Calculations on TaNbP2 (P-6m2) with PBE yield a N(E) within ~0.2 eV of EF of 0.609 states/eV per atom and an average Fermi velocity of 3.470 10⁵ m/s.
With SevenNet-l3i5+D3(BJ) (machine-learned potential), we obtain for Ag2GaAlS4 (C2) a volume of 21.1 A^3/atom.
Calculations on TiMg2SiO6 (R3) (+1.2% uniaxial strain along [11-20]) with PBEsol yield a theoretical direct band gap of 3.490 eV.
With LDA, we obtain for Zn3S2Te (P3m1) a theoretical Eg of 0.35 eV.
With r2SCAN, we obtain for Al2Mo (I4/mmm) a softest optical mode frequency at q = 0 (negative if unstable) of 252.5 cm^-1.
With PBEsol, we obtain for MnCrLa2S6 (Fm-3m) (on the lattice of La2TiMnS6) a nearest-neighbor distance averaged over all atoms of 2.486 angstrom and a mean Cr-site bond distance (CN = 6) of 2.303 angstrom.
With LDA, we obtain for VMoTe4 (P-6m2) a net spin moment of 0.08 μ_B/atom.
Calculations on WSTe (R3m) (at 2 GPa) with TASK yield an average electron effective mass of 0.41 m_e.
With LDA, we obtain for MgHgS2 (R3m) a hole effective mass (harmonic mean over directions) of 0.257 m_e, a G_Hill of 16.76 GPa, a Young's modulus (Voigt–Reuss–Hill average) of 46.21 GPa, a C11 of 94.75 GPa and a C12 of 54.87 GPa.
Calculations on ZrGeSn2S4Se4 (P3m1) with LAK (remark: doubtful: it includes the strain energy of another functional's geometry) yield an E_f of -0.62 eV per atom.
With WC, we obtain for Rb2K3Cl5 (C2/m) (-1.2% biaxial strain in the (010) plane) a theoretical direct band gap of 5.375 eV.
With PBE, we obtain for GaInAsSb (Pmm2) (+2% uniaxial strain along [010]) a volume of 30.2 A^3/atom.
With MACE-MPA-0 (machine-learned potential), we obtain for ZnCr2O4 (Fd-3m) (-2.4% biaxial strain in the (001) plane) (remark: not the ground state) a volume of 10.6 A^3/atom. As measured, unstrained ZnCr2O4 (Fd-3m) has a volume of 10.32 Å³/atom (298 K, diffraction).
With LDA, we obtain for BiTlS2 (R-3m) (remark: without LO-TO splitting) a top zone-centre optical mode of 241 cm^-1.
Calculations on Al3ScB2N6 (P3m1) (at 4 GPa) with PBE yield a volume of 9.6 A^3/atom.
With GFN1-xTB (tight binding), we obtain for SnGe2Si2 (Cm) (+0.5% biaxial strain in the (001) plane) an elastic strain energy of 0.437 meV per atom and a mean in-plane normal stress in the tension-positive convention of 0.565 GPa.
Calculations on Co2PtFe3 (P4/mmm) with LAK yield a net spin moment of 2.22 μ_B/atom.
With PET-MAD-S 1.6 (machine-learned potential), we obtain for InSbSeTe2 (Imm2) a softest optical mode frequency at q = 0 (negative if unstable) of -43.72 cm^-1.
Calculations on HfW2Ge3Si3 (I4mm) with MS2 (remark: doubtful: it includes the strain energy of another functional's geometry) yield an E_f of -0.17 eV per atom.
With PBEsol, we obtain for NbTa5N6 (Cm) (+3% uniaxial strain along [100]) a longest Nb–neighbour distance in the first coordination sphere of 2.189 angstrom and a mean ε_trans of -0.735 %.
With Stillinger-Weber (force field), we obtain for CdZn4S5 (R3m) (remark: without LO-TO splitting) a top zone-centre optical mode of 463 cm^-1.
Calculations on a 2D sheet of NbTeSe with r2SCAN yield a N(E) within ~0.2 eV of EF of 0.985 states/eV per atom.
Calculations on KLaRu2O6 (P4/mmm) (-3% biaxial strain in the (100) plane) with SevenNet-l3i5 (machine-learned potential) yield a volume of 12.2 A^3/atom.
Calculations on Ta2O5 (C2/m) (started as C2/m) with r2SCAN yield a theoretical direct band gap of 3.808 eV. Experimentally, Ta2O5 (Amm2) has a band gap of 4.0 eV (powder, diffuse reflectance).
Calculations on a 2D sheet of Sc2SnTe4 with PBEsol yield a nearest-neighbor distance averaged over all atoms of 2.927 angstrom, a geometric thickness (center to center of the outermost atoms) of 10.56 angstrom, an a-axis lattice constant of 4.179 angstrom and a mean Sc-site bond distance (CN = 6) of 2.933 angstrom.
With revPBE, we obtain for RuZnSrO4 (I4mm) a N(E) within ~0.2 eV of EF of 0.494 states/eV per atom.
Calculations on ZnCu6Ge (P-6m2) with PET-OMAD-S (machine-learned potential) yield a G_Hill of 45.21 GPa, a Young's modulus (Voigt–Reuss–Hill average) of 121.9 GPa, a C11 of 191.3 GPa, a C12 of 116.5 GPa, a C13 of 90.70 GPa and a C33 of 228.5 GPa.
Calculations on Ge4SSe2Te (Pm) (+0.5% biaxial strain in the (001) plane) with HSE06@PBE yield a theoretical Eg of 1.15 eV.
With RPBE, we obtain for NbRuSr2O6 (C2/m) (-1.6% biaxial strain in the (001) plane) a net spin moment of 0.10 μ_B/atom.
With PBEsol, we obtain for luzonite-type InGa3P4 (P-43m) a hole effective mass (harmonic mean over directions) of 0.200 m_e, a G_Hill of 45.77 GPa, a Young's modulus (Voigt–Reuss–Hill average) of 115.0 GPa, a C11 of 120.9 GPa and a C12 of 57.82 GPa.
With PET-OMAD-S (machine-learned potential), we obtain for o-HfO2 (Pca2_1) (at 8 GPa) a volume of 10.5 A^3/atom. Experiment gives HfO2 (P21/c) at ambient pressure a volume of 11.53 Å³/atom (diffraction).
Calculations on GeBi2Sb2I2 (R-3m) (-2.4% biaxial strain in the (0001) plane) with rev-vdW-DF2 yield a volume of 32.6 A^3/atom.